DFT results

With r²SCAN+rVV10, we obtain for AgK₂P (Cmcm, No. 63) a density of 3.29 g/cm³, an energy above competing phases of -45 meV/atom and a cohesive energy of 2.58 eV/atom.

Calculations on lutetium oxide iodide (LuOI) (R-3m, No. 166) with Slack's formula on r²SCAN+rVV10's elastic constants yield a lattice thermal conductivity at 300 K by Slack's formula of 2.4 W/(m K).

Calculations on RuTh₂N₃ (Immm, No. 71) with r2SCAN yield a phonon-limited resistivity at 300 K along the best direction in r2SCAN of 6.47 μΩ cm, a ratio of the highest to the lowest resistivity by direction in r2SCAN of 43.65, a phonon-limited resistivity at 77 K by Ziman's formula in r2SCAN of 1.60 μΩ cm, a rise of the phonon-limited resistivity with temperature at 300 K of 0.42 % per K, a Drude lifetime of the electrons at 300 K in r2SCAN of 16.4 fs and a plasma energy in r2SCAN of 4.45 eV.

Measurements on AuLi2Sb (F-43m) find a volume of 16.71 Å³/atom (diffraction). With LDA, we obtain for AuLi₂Sb (F-43m, No. 216) (compare: mixture) a volume in LDA of 16.62 Å³ per atom and a formation energy in LDA of -0.587 eV per atom.